DFT results

crystal  space group  case  measured  functional  remark  result
SrTa4O11  P6322  +1% uniaxial strain along [1-100]  -  PBEsol  -  hole effective mass (harmonic mean over directions) 1.279 m_e; strain energy E_s 0.121 meV/atom; applied uniaxial stress (σ > 0 for tension) 0.429 GPa
cubic PTi  No. 225  -  -  rSCAN  -  DOS within ~0.2 eV of E_F 0.637 states/eV per atom; average Fermi velocity 5.393 10⁵ m/s
Ba4PBiS  I4mm  -  -  MACE-MPA-0 (machine-learned potential)  -  ΔH_f -1.07 eV atom⁻¹
Mo4GaGeC2  P-6m2  -  -  PBEsol  -  average volume per atom 13.0 A^3/atom
monoclinic Ba2GeMg6Si2  No. 8  -  -  PBEsol  -  average volume per atom 25.3 A^3/atom
rhombohedral Co9HfZr2  No. 166  +2% biaxial strain in the (0001) plane, other dimensions held  -  r2SCAN  -  DOS within ~0.4 eV of E_F 1.478 states/eV per atom; strain energy E_s 16.27 meV/atom; mean in-plane stress σ_∥ (positive = tensile) 9.602 GPa
NbMoIr2Co4  Amm2  -  -  HSE06  -  DOS within ~0.2 eV of E_F 0.305 states/eV per atom; spin polarization around the Fermi energy 51.47 %; maximum site-projected spin moment 2.246 Bohr magnetons
tetragonal AgNiPd6  No. 123  +0.5% uniaxial strain along [001]  -  PBEsol  -  ⟨ε_⊥⟩ -0.201 %
monoclinic Ge3SrTe4  No. 6  -  -  rVV10  -  strong optical absorption onset E_onset at 10 μm⁻¹ 1.038 eV; reflectance R at λ = 589 nm 55.60 %; RI at 589 nm 4.374; optical extinction coefficient at a wavelength of 589 nm 3.245; RI at 193 nm 1.106; optical extinction coefficient at a wavelength of 193 nm 1.720
Br  I4/mmm  -  -  rVV10  doubtful  relative total energy (Cmce phase taken as zero) 125.0 meV/atom
rock salt TbTe  -  +2% biaxial strain in the (110) plane, other dimensions held  -  PBEsol  doubtful: the cells may be in different spin or electronic states, so their differences needn't come from the stated change  DOS within ~0.2 eV of E_F 4.005 states/eV per atom; average Fermi velocity 0.788 10⁵ m/s; spin polarization around the Fermi energy -90.04 %; maximum site-projected spin moment 5.490 Bohr magnetons; strain energy E_s -0.088 meV/atom
tetragonal Al4CuNiRu2  No. 99  -  -  mBEEF  -  ΔH_f -0.72 eV atom⁻¹
rhombohedral Ti  No. 166  -1.6% uniaxial strain along [1-100]  -  MEAM (force field)  -  strain energy E_s 1.791 meV/atom; applied uniaxial stress (σ > 0 for tension) -2.041 GPa
ZnInAsS  R3m  -  -  HSE06  -  calculated minimum direct energy gap 0.942 eV; hole effective mass (harmonic mean over directions) 0.185 m_e
monoclinic MnO4Pt  No. 12  -  -  BEEF-vdW  -  compression modulus 56 GPa
cubic CaO2  No. 225  -  -  LDA  doubtful: a missing or small moment may come from starting with too little spin, or none  DOS within ~0.2 eV of E_F 1.906 states/eV per atom; average Fermi velocity 2.200 10⁵ m/s; relative total energy (I4/mmm phase taken as zero) 670.6 meV/atom
triclinic C10H14O4Pt  No. 2  +1% biaxial strain in the (001) plane, other dimensions held  -  r²SCAN+rVV10  doubtful  average electron effective mass 2.70 m_e
tetragonal CrNbPt6  No. 123  -  -  SevenNet-l3i5 (machine-learned potential)  -  average volume per atom 15.7 A^3/atom
tetragonal Co2Fe9Pd  No. 123  -  -  PBEsol  -  density ρ 8.787 g/cm3; ⟨d_NN⟩ 2.441 angstrom; lattice parameter a 4.004 angstrom; unit-cell edge length c 8.568 angstrom; mean bond length between the Pd site and its 14 nearest neighbours 2.662 angstrom
rhombohedral Cl6CuNa2Sn  No. 146  at 2 GPa  -  WC  -  DOS within ~0.2 eV of E_F 0.213 states/eV per atom
orthorhombic Al3CuPtRh  No. 25  -  -  LAK  -  DOS within ~0.2 eV of E_F 0.479 states/eV per atom
tetragonal ordered CdS0.8Se0.2  No. 87  +1% uniaxial strain along [001]  -  HSE03  -  calculated band gap 0.77 eV
cubic PbU  No. 221  -  -  r2SCAN  without LO-TO splitting  ω_max(Γ) 102 cm⁻¹
orthorhombic S2TeY2  No. 71  -  -  LDA  -  average volume per atom 28.2 A^3/atom
monoclinic CdInLiSe3  No. 8  +3% biaxial strain in the (010) plane  -  MACE-MPA-0 (machine-learned potential)  -  strain energy E_s 8.900 meV/atom; mean in-plane stress σ_∥ (positive = tensile) 1.646 GPa
ZrIr2Au  P4/mmm  -1% uniaxial strain along [001]  -  PET-OMAD-S (machine-learned potential)  -  strain energy E_s 1.311 meV/atom; applied uniaxial stress (σ > 0 for tension) -2.661 GPa
ZnWO4  P2/c  -  -  vdW-DF2  doubtful: the k-points may have missed a band edge, or a crossing of bands  calculated band gap 2.96 eV
cubic CoTa  No. 221  -3% biaxial strain in the (001) plane  -  PBEsol  not the ground state  density ρ 14.26 g/cm3; ⟨d_NN⟩ 2.633 angstrom; shortest Ta–neighbor distance in the first coordination shell 2.633 angstrom; longest Ta bond length in the first coordination shell 2.633 angstrom; out-of-plane strain normal to (001) 5.981 %
orthorhombic Re4SiV3  No. 47  -  -  LDA  -  DOS within ~0.2 eV of E_F 0.551 states/eV per atom
orthorhombic NiPt  No. 59  -  NiPt (P4/mmm): formation enthalpy -19 kJ/mol, or -0.096 eV/atom (298 K, calorimetry)  PBEsol  -  ΔH_f -0.04 eV atom⁻¹
cubic Ir7W  No. 225  -  -  LDA  -  DOS within ~0.2 eV of E_F 0.661 states/eV per atom
hexagonal Te4Ti3  No. 176  on the lattice of Sb3Te4  -  rMS-RPBEl  -  DOS within ~0.4 eV of E_F 1.162 states/eV per atom